- C9H4N2O4Pb (P2_1/c): r2SCAN + SOC valence spin splitting 0.00 meV, valence spin splitting coefficient α 0.00 eV Å, conduction spin splitting 0.00 meV, conduction spin splitting coefficient α 0.00 eV Å
- Hf2TiNi2 (Immm): r²SCAN electrons per atom (filled shells, Hf 5d) 3.1, band centre from the Fermi level (filled shells, Hf 5d) -2.03 eV, electrons per atom (filled shells, Ti 3d) 3.0, band centre from the Fermi level (filled shells, Ti 3d) -1.84 eV, electrons per atom (filled shells, Ni 3d) 8.8, band centre from the Fermi level (filled shells, Ni 3d) -2.66 eV
- Rh3 Ru1 Si4 Y2 (P-4m2): r²SCAN nearest neighbours (Rh–Si) 2.36 Å, nearest neighbours (Ru–Si) 2.36 Å, nearest neighbours (Y–Si) 3.13 Å
- Ag1 Ga1 In1 Sn1 (Pmm2): r²SCAN field gradient Vzz (Ga) -1.87 ×10²¹ V/m², field gradient's asymmetry (Ga) 0.04, quadrupole coupling size (Ga) 7.74 MHz, highest NQR line (Ga) 3.87 MHz, field gradient Vzz (Sn) 7.88 ×10²¹ V/m², field gradient's asymmetry (Sn) 0.44
- Ag5 Sb1 Se4 (Immm): r²SCAN bulk modulus 59 GPa
- La4 Sn3 Zr1 (I4/mcm): r²SCAN field gradient Vzz (La) 14.6 ×10²¹ V/m², field gradient's asymmetry (La) 0.73, quadrupole coupling size (La) 72.7 MHz, highest NQR line (La) 14.7 MHz, field gradient Vzz (Zr) -2.51 ×10²¹ V/m², field gradient's asymmetry (Zr) 0.00
- Cu2 Fe1 O7 Sr2 Y1 (Ima2): r2SCAN+U nearest neighbours (Fe–O) 1.87 Å, nearest neighbours (Cu–O) 1.92 Å, nearest neighbours (Y–O) 2.36 Å, nearest neighbours (Sr–O) 2.47 Å
- La1 Pd5 (Cmmm): r²SCAN permittivity at 633 nm (ε1) 1.5, permittivity at 633 nm (ε2) 21
- Cu3 Li1 Se4 Ti1 (P-43m): r²SCAN calculated band gap 1.47 eV [experiment: band gap = 1.86 eV (powder, diffuse reflectance)]
- La2 P3 Pt7 Sc1 (I-4m2): r²SCAN (remark: metallic, and in good metals electrons carry most of the heat) bulk over shear modulus 2.79, longitudinal sound speed 4.41 km/s, transverse sound speed 2.17 km/s, mean sound speed 2.44 km/s, Debye temperature 278 K, minimum lattice thermal conductivity 0.71 W/(m K)
- Cu3 Ge1 O4 (Pmn2_1): r²SCAN shear modulus 25.8 GPa, Young's modulus 71.2 GPa, Poisson ratio 0.38, density 5.90 g/cm³, hydrostatic bulk modulus 85.5 GPa, universal anisotropy index 7.4
- FeCoP (P-62m): r²SCAN site moments (Fe) 2.24 μB, site moments (Co) 0.13 μB